Computed values

PBE predicts that fluorite-type CoSi<sub>2</sub> has a volume of 12.9 Å³ per atom. Measurements on it find a volume of 12.87 Å³/atom (diffraction). PBEsol predicts that ordered Ta<sub>0.5</sub>Nb<sub>0.5</sub>N (No. 123) has a volume of 10.5 Å³ per atom. r2SCAN predicts that KSrCO3F (P-6m2) (+4.5% uniaxial strain along [0001]) has a volume of 16.6 Å³ per atom. In the lab, unstrained KSrCO3F (P-6m2) shows a volume of 16.07 Å³/atom (293 K, diffraction). PBE predicts that wurtzite Si<sub>0.5</sub>Ge<sub>0.5</sub> (No. 186) (under uniaxial strain of -2.4% in the [0001] direction) has a volume of 21.7 Å³ per atom.